DFT results

According to DFT (PBEsol), TiTaSi2 [Pmm2] has a lattice constant a of 3.516 angstrom, a cell parameter along the b axis of 3.772 angstrom, a c of 4.496 angstrom, a ρ of 7.936 g/cm^3 and an average nearest-neighbor distance ⟨dNN⟩ of 2.586 angstrom.
According to rev-vdW-DF2, cubic PbTiO3 [Pm-3m] (at 10 GPa) has a volume per atom of 11.7 Å^3/atom. Experimentally, PbTiO3 (P4mm) at ambient pressure has a volume of 12.67 Å³/atom (158 K, diffraction).